Compound & Space group & System & expt. & Method & Remark & Calculated band gap [eV] \\
\hline
hexagonal Ti$_6$SnTe$_2$ & P$\bar{6}$2m & - & - & SCAN & - & 0.00 \\
In5Ga2P5As2 & R3m & at 3 GPa & - & hybrid DFT (HSE06) & - & 1.05 \\
Fr2Li3I2Br3 & C2/m & - & - & DFT (PBEsol) & - & 3.87 \\
orthorhombic Cu$_2$InGaSe$_2$S$_2$ & Fmm2 & - & Cu2InGaSe2S2 (alloy, I-42d): band gap 1.56 eV (nanostructure, 295 K, optical absorption) & M08-HX & - & 3.71 \\
rhombohedral SnB$_2$TiO$_6$ & R$\bar{3}$ & - & - & HISS & - & 3.87 \\
Cs3SO4F & P-43m & - & - & hybrid DFT (HSE06) & - & 6.12 \\
orthorhombic Mg$_2$MnRuAl$_2$ & Cmmm & - & - & N12 & - & 0.00 \\
orthorhombic PdCd$_3$ & Fmmm & - & - & WC & - & 0.00 \\
monoclinic Hf$_3$Ti$_3$Mo$_2$Ga$_4$ & C2/m & - & - & hybrid DFT (HSE06) & - & 0.00 \\
rhombohedral Ge$_2$HfN$_4$ & R3m & - & - & hybrid DFT (HSE06) & - & 2.26 \\
KNbO3 & Amm2 & +2.4% biaxial strain in the (001) plane, other dimensions held & - & revTPSS & - & 2.19 \\
trigonal BaSr$_2$CoSi$_2$O$_8$ & P$\bar{3}$m1 & - & - & r2SCAN+rVV10 & - & 1.37 \\
monoclinic Rb$_4$H$_2$ClBr & P2/m & pressure: 6 GPa & - & BLYP & - & 3.78 \\
trigonal Rb$_2$AgRhH$_6$ & P$\bar{3}$m1 & -3% isotropic strain within the (0001) plane & - & DFT (PBEsol) & - & 2.21 \\
VRuNiAu & Pmmm & - & - & DFT-LDA & - & 0.00 \\
monoclinic SnGe$_5$S$_2$Te$_4$ & Cm & [100] axis strained uniaxially by +2% & - & revM06 & - & 1.76 \\
hexagonal CsCaScF$_6$ & P$\bar{6}$ & - & - & AK13 & - & 5.98 \\
orthorhombic GeGa$_2$O$_4$ & Ama2 & - & - & AM05 & - & 3.31 \\
trigonal Ta$_2$Sn$_2$S$_7$Se & P3m1 & +1.5% uniaxial deformation along [11$\bar{2}$0], cell otherwise fixed & - & HSE06+D3(BJ) & - & 0.00 \\
trigonal BaIrRhO$_6$ & P312 & - & - & hybrid DFT (HSE06) & doubtful & 0.47 \\
triclinic Na$_2$La$_4$Ta$_2$S$_{11}$O & P1 & pressure: 3 GPa & - & hybrid DFT (HSE06) & - & 2.16 \\
tetragonal GaO & I4/mmm & - & - & revPBE0 & - & 3.55 \\
Ba4N2Se & Cmcm & - & - & GW (G₀W₀@r2SCAN) & - & 0.52 \\
cubic La$_2$Hf$_2$O$_7$ & Fd$\bar{3}$m & in the Lu$_2$Hf$_2$O$_7$ lattice & La2Hf2O7 (pyrochlore, Fd-3m): optical gap 5.55 eV (film, indirect, annealed at 950 C, transmittance Tauc plot) & r2SCAN+D3(BJ) & - & 4.82 \\
triclinic CsAsH & P$\bar{1}$ & - & - & DFT (PBEsol) & doubtful: it relaxed to a cell whose proportions differ from the given one's by over 8% & 0.48 \\
monoclinic Sc$_2$Se$_2$O$_6$ClF & Pm & - & - & HSEsol & - & 5.55 \\
tetragonal Nb$_2$Mo$_3$ & I4/mmm & - & - & N12 & - & 0.00 \\
SrPbBr4 & P4/mmm & - & - & DD-r2SCANH & - & 4.52 \\
tetragonal TiNbMoSi & P4mm & - & - & AM05 & - & 0.00 \\
monoclinic CaV$_2$O$_6$ & C2/m & -3% isotropic strain within the (001) plane & - & TASK & - & 3.63 \\
hexagonal LaZnSi & P6$_3$/mmc & - & - & DFT (PBEsol) & - & 0.00 \\
monoclinic AgHg$_2$InSeS$_3$ & Cm & - & - & hybrid DFT (HSE06) & - & 0.59 \\